Simulation summary

crystal	symmetry	case	method	remark	result	lab value
silver(I) fluoride	P63/mmc, #194	-1.2% biaxial strain in the (0001) plane	DFT (PBEsol)	without LO-TO splitting	maximum zone-center phonon frequency (no LO-TO splitting) 334 cm⁻¹	-
YBiV2O8	I-4m2, #119	-	r2SCAN meta-GGA	-	modulus of rigidity (Hill average) 44.90 GPa; Young's modulus (Voigt–Reuss–Hill average) 121.0 GPa; highest Γ-point phonon frequency of the simulation cell 893.9 cm⁻¹; enthalpy of mixing ΔH_mix from the I41/amd end members BiVO4 and YVO4 4.89 meV/atom; Voigt-Reuss-Hill Poisson ratio ν_VRH 0.348; polycrystalline P-wave velocity 6.045 km s⁻¹	-
RbTaSe2	P-6m2, #187	-	SCAN+rVV10	-	m_e* 0.58 m_0	-
Sr6SeTe3S2	C2, #5	-	DFT (PBEsol)	-	volume 31.8 A^3/atom	-
ordered Hf0.5Zr0.5STe	Cm, #8	-	HSE06+D3(BJ)	-	modulus of rigidity (Hill average) 27.01 GPa; Young's modulus (Voigt–Reuss–Hill average) 65.48 GPa; Voigt-Reuss-Hill Poisson ratio ν_VRH 0.212	-
VTa2Nb2	C2/m	-	r2SCAN meta-GGA	-	average of the 14 shortest interatomic distances from the V site 2.978 Å	-
Co2Ni2GeSi	P4mm	-	r2SCAN meta-GGA	-	DOS near E_F (about ±0.2 eV) 0.656 states/eV per atom; electron spin polarization in an energy window around E_F -76.86 %; largest atomic spin magnetic moment 1.158 Bohr magnetons	-
RbCdCl3	P63/mmc	-	HSE06 hybrid DFT	-	m_e* 0.40 m_0	-
lanthanum oxyselenide	I4/mmm, #139	-0.5% biaxial strain in the (001) plane	DFT (PBEsol)	-	softest optical mode frequency at q = 0 (negative if unstable) 79.39 cm⁻¹; κ_l,avg (300 K) 9.927 W m⁻¹ K⁻¹; phonon thermal conductivity perpendicular to the c-axis at room temperature 12.34 W m⁻¹ K⁻¹; lattice thermal conductivity parallel to c (300 K) 5.103 W m⁻¹ K⁻¹; lattice thermal conductivity (κ_xx + κ_yy + κ_zz)/3 at room temperature with one isotope per element 10.12 W m⁻¹ K⁻¹	-
LaNiSb2	P4/nmm, #129	-	DFT (PBEsol)	-	DOS near E_F (about ±0.2 eV) 0.676 states/eV per atom	-
Zr2SbS	R3m, #160	on the lattice of Ti2SbS	r2SCAN+rVV10	-	DOS near E_F (about ±0.2 eV) 0.454 states/eV per atom; ⟨v_F⟩ 6.205 10⁵ m/s	-
YCuGa2Al4	P4/mmm, #123	-	r2SCAN meta-GGA	-	phonon-limited basal-plane resistivity at room temperature 31.08 μΩ cm; phonon-limited electrical resistivity ρ_c at room temperature 43.54 μΩ cm; electron-phonon coupling strength λ 0.589; electronic MFP λ_e (T = 300 K) 7.399 nm	-
Y2ZrInN	P4/mmm, #123	-	r2SCAN meta-GGA	-	ρ 6.335 g cm⁻³; average nearest-neighbor distance 2.523 Å; unit-cell parameter a 4.808 Å; unit cell dimension c 4.511 Å; average of the 2 shortest interatomic distances from the Zr site 2.256 Å	-
Zn2HfO4	Imma, #74	-	DFT-LDA	-	harmonic mean of the directional hole effective masses 1.436 m_0	-
Zr3VO	Pm-3m, #221	-	HSE06 hybrid DFT	-	softest optical mode frequency at q = 0 (negative if unstable) 161.9 cm⁻¹	-
HfMo2Se2Te4	P-6m2, #187	-	HSE06 hybrid DFT	doubtful: it includes the strain energy of another functional's geometry	E_form -0.66 eV atom⁻¹	-
ferroelectric LiNbO3	R3c	-2% biaxial strain in the (0001) plane	r2SCAN meta-GGA	-	softest optical mode frequency at q = 0 (negative if unstable) 164.8 cm⁻¹; average high-frequency dielectric constant 4.936; mean long-wavelength refractive index 2.222; linear birefringence (e-ray index minus o-ray index) -0.031	unstrained LiNbO3 (R3c): electronic permittivity 4.5 (single crystal, at 1060 nm, square of refractive index at 1.06 um), refractive index 2.29 (at 600 nm), size of the birefringence 0.09 (single crystal, at 589 nm)
YZnAsO	P4/nmm, #129	-	WC	-	theoretical bandgap 1.13 eV	band gap 1.9 eV (optical)
Pt5AgP	P4/mmm, #123	-	MACE-MPA-0 (machine-learned potential)	-	volume 15.7 A^3/atom	-
K2MgGeSe3S	Cm	-	HSE06 hybrid DFT	doubtful: it includes the strain energy of another functional's geometry	enthalpy of mixing ΔH_mix from the I-42m end members K2MgGeSe4 and K2MgGeS4 3.128 meV/atom	-
ordered Cd0.25Zn0.75S0.75Se0.25	R3m, #160	-	DFT (PBEsol)	-	harmonic mean of the directional hole effective masses 0.352 m_0; modulus of rigidity (Hill average) 26.98 GPa; Young's modulus (Voigt–Reuss–Hill average) 71.62 GPa; stiffness matrix element C11 106.4 GPa; stiffness matrix element C12 51.75 GPa	-
GaBP2	P3m1, #156	-1.5% biaxial strain in the (0001) plane	HSE06 hybrid DFT	-	volume 15.4 A^3/atom	-
TiPtCuZn	I-4m2	-	MACE-MPA-0 (machine-learned potential)	without LO-TO splitting	maximum zone-center phonon frequency (no LO-TO splitting) 223 cm⁻¹	-
MgCdZnTe3	R3m, #160	-	TPSS	-	E_form -0.56 eV atom⁻¹	-
Zr3RhGa3Ge2	P-62m, #189	-	HSE06 hybrid DFT	-	theoretical bandgap 0.00 eV	-
Rb2LiIrBr6	P-3m1, #164	-	DFT (PBEsol)	-	static ε_r 8.3	-
Sc3Ru2Ni	Cmmm, #65	-	DFT (PBEsol)	-	volume 15.6 A^3/atom	-
ordered Sc0.25Al0.75N	Amm2, #38	at 8 GPa	PBEsol on HSE06 bands with spin–orbit coupling	-	spherically averaged electron mobility μ_n (300 K) 331.5 cm²/Vs	-
RbHI2	I4/mcm, #140	-	sX-LDA	without LO-TO splitting	maximum zone-center phonon frequency (no LO-TO splitting) 725 cm⁻¹	-
ordered Mo0.25W0.75Se3	R-3, #148	-	GFN1-xTB (tight binding)	-	polycrystalline shear wave velocity 2.694 km s⁻¹; Θ_D (elastic) 324.2 K	-
K2NiF4-type barium orthostannate	-	+1.5% shear strain between [001] and [100]	DFT-LDA	-	theoretical bandgap 2.64 eV	-
Tl2LiAgThO4	Cm, #8	-	r2SCAN meta-GGA	-	theoretical E_g^dir 2.206 eV	-